Computed values

SrZrPd4Si4 [P4mm] by GGA-PBE => DOS within ~0.2 eV of EF 0.531 states/eV per atom
Sc2NbVAl4Sb4 [C222] by PET-OMat-S (machine-learned potential) => ΔHf -0.22 eV/atom
Bi2FeAlO6 [R3] by GGA-PBEsol => lattice constant a 5.474 Å, c-axis lattice parameter 13.55 Å, D_calc 8.451 g/cm^3, average nearest-neighbour interatomic distance 1.996 Å, minimum distance from Fe to its nearest neighbors 1.944 Å, distance from Fe to its farthest first-shell neighbor 2.139 Å
TiMo [Cmmm] by GGA-PBE => DOS within ~0.2 eV of EF 1.223 states/eV per atom, mean Fermi speed 4.362 10⁵ m/s
GaAl2NAs2 [P3m1] by GGA-PBE => D_calc 4.187 g/cm^3, average nearest-neighbour interatomic distance 2.221 Å, lattice constant a 3.747 Å, c-axis lattice parameter 9.379 Å, mean bond length between the N site and its 4 nearest neighbours 2.154 Å
tetragonal PbTiO3 [P4mm], +0.8% biaxial strain in the (110) plane by PET-MAD-S 1.6 (machine-learned potential) => atomic volume 13.2 A^3/atom [observed: unstrained PbTiO3 (P4mm): volume 12.66 Å³/atom (90 K, diffraction)]
Ag [Im-3m] by CHGNet 0.3.0 (machine-learned potential) => atomic volume 18.0 A^3/atom [observed: Ag (Fm-3m): volume 16.87 Å³/atom (diffraction)]
ordered In0.5Al0.5N [P3m1], [1-100] axis strained by +2.25%, remaining dimensions unchanged by GGA-PBEsol => orientationally averaged effective hole mass (harmonic average) 0.383 m_0, energy relative to the unstrained structure 4.913 meV/atom, uniaxial tensile stress (negative in compression) 5.723 GPa
FeCl2, isolated sheet by GGA-PBEsol => DOS within ~0.2 eV of EF 0.707 states/eV per atom, spin polarization ratio near the Fermi energy -100 %, maximum local spin moment 3.452 μ_B
HfV3O8 [Pm] by PET-OMat-S (machine-learned potential) => B0 52 GPa
KAgBr2 [P-3m1] by r²SCAN => lattice constant a 4.292 Å, c-axis lattice parameter 7.355 Å, D_calc 4.342 g/cm^3, average nearest-neighbour interatomic distance 3.013 Å
Co4Al3Si [R3], +1.6% equibiaxial strain in (0001) by GGA-PBE => calculated VBM–CBM gap 0.00 eV
HInO2 [Pmn21], under uniaxial strain of -1.5% in the [001] direction by GGA-PBEsol => lattice constant a 3.304 Å, lattice parameter b 4.582 Å, c-axis lattice parameter 5.215 Å, D_calc 6.217 g/cm^3, average nearest-neighbour interatomic distance 1.429 Å, minimum distance from O to its nearest neighbors 1.087 Å [observed: HInO2 (Pmn21): a = 3.27, b = 4.56, c = 5.26 Å (diffraction, on the paper's own axes); unstrained HInO2 (Pmn21): density 6.25 g/cm³ (X-ray density)]
TiNbAl6 [C2/m], -1% equibiaxial strain in (100) by rev-vdW-DF2 => atomic volume 15.7 A^3/atom
ZnNi3O4 [R-3m], -1% equibiaxial strain in (0001) by GGA-PBEsol => lattice strain perpendicular to the (0001) planes 1.209 %
SbVBr8 [P2] by PBE+D3(BJ) => minimum distance from V to its nearest neighbors 2.321 Å, distance from V to its farthest first-shell neighbor 2.611 Å
L12 Ni3Au by r²SCAN (remark: without LO-TO splitting) => ω_max(Γ) 251 cm-1
HgZnSe2 [P3m1], -1.2% uniaxial strain along [1-100] by GGA-PBEsol => lattice constant a 4.112 Å, c-axis lattice parameter 20.64 Å, D_calc 6.925 g/cm^3, average nearest-neighbour interatomic distance 2.505 Å, minimum distance from Zn to its nearest neighbors 2.428 Å, distance from Zn to its farthest first-shell neighbor 2.502 Å
LiIrAl2 [Fm-3m], using the LiIrGa2 cell parameters by PET-OMat-S (machine-learned potential) => shear modulus (VRH average) 56.07 GPa, VRH-averaged elastic modulus E 145.4 GPa, C11 150.6 GPa, C12 103.0 GPa, C44 98.33 GPa, Poisson's ratio (Hill) 0.296
Mg3As2 [Pn-3m], +2.4% equibiaxial strain in (001) by PET-OMat-S+D3(BJ) (machine-learned potential) => energy relative to the unstrained structure 8.529 meV/atom, mean in-plane stress σ∥ (positive = tensile) 2.354 GPa
ordered W0.5Mo0.5Co3 [P-6m2], [0001] axis strained by +2%, remaining dimensions unchanged by GGA-PBE => magnetic moment per atom 0.24 μB per atom
Ag2CuIn [Pmm2] by GGA-PBEsol (remark: without LO-TO splitting) => ω_max(Γ) 186 cm-1
LiBiHf2O6 [C2/m] by HSE06@PBE => calculated VBM–CBM gap 4.31 eV
GeSb2S4, isolated sheet, using the GeSb2Se4 cell parameters by DFT-LDA (remark: doubtful) => work function 6.41 eV